Simulation summary

CsSrInI₆ (P312, no. 149) by PBEsol (remark: without LO-TO splitting) → top zone-centre optical mode 147 cm^-1
CoBiS (Pmn21), +2.25% biaxial strain in the (010) plane, other dimensions held by HSE06 (remark: doubtful) → computed band gap 0.38 eV
Rh₂PdZn₃ (P4/mmm, no. 123), under 8 GPa by r²SCAN (remark: without LO-TO splitting) → top zone-centre optical mode 245 cm^-1
Sc₃Si (Pm-3m, no. 221), same cell size and shape as Sc₃Ga by r²SCAN → mean NN distance 3.095 Å, mean distance between the silicon site and the 12 closest atoms 3.095 Å
Tl₂PtIBr₅ (I4mm, no. 107) by SCAN+rVV10 (remark: doubtful) → me* 0.38 m_0
BePbZnCdS₄ (I-4, no. 82) by vdW-DF3-opt1 → reciprocal of the direction-averaged inverse hole effective mass 0.513 m_0
MgZnSi₂SbP₃ (P1, no. 1) by PBEsol → isotropic aggregate VP 5.865 km s⁻¹, isotropic aggregate VS 3.213 km s⁻¹, ΘD (elastic) 383.2 K
chalcopyrite BeGeN₂, -0.8% (100) biaxial strain by HSE06 → computed band gap 4.41 eV [experimental value: unstrained BeGeN2 (Pmc21): band gap 4.9 eV (powder, diffuse reflectance)]
NaIn₂GaBr₄ (P2/m, no. 10), same cell size and shape as NaIn₂GaI₄ by r²SCAN → mean NN distance 3.319 Å, mean distance between the bromine site and the 6 closest atoms 3.384 Å
NbRuSi (P-6m2), +3% biaxial strain in the (10-10) plane by r²SCAN → electronic density of states near the Fermi level (within about 0.2 eV) 0.562 states/eV per atom, mean Fermi velocity ⟨vF⟩ 5.010 10⁵ m/s, strain-induced change in total energy 29.44 meV atom⁻¹, average in-plane normal stress (+ tensile, − compressive) 9.990 GPa
Ga₃AlAs₃Sb (R3m, no. 160), strained +1.2% in shear between [0001] and [1-100] by r2SCANh → computed band gap 0.79 eV
KZn₂InSe₄ (I222, no. 23) by r²SCAN → ρ_calc 4.396 g/cc, mean NN distance 2.469 Å, a-axis lattice constant 6.667 Å, cell length b 7.764 Å, lattice parameter c 8.765 Å, mean distance between the zinc site and the 2 closest atoms 2.299 Å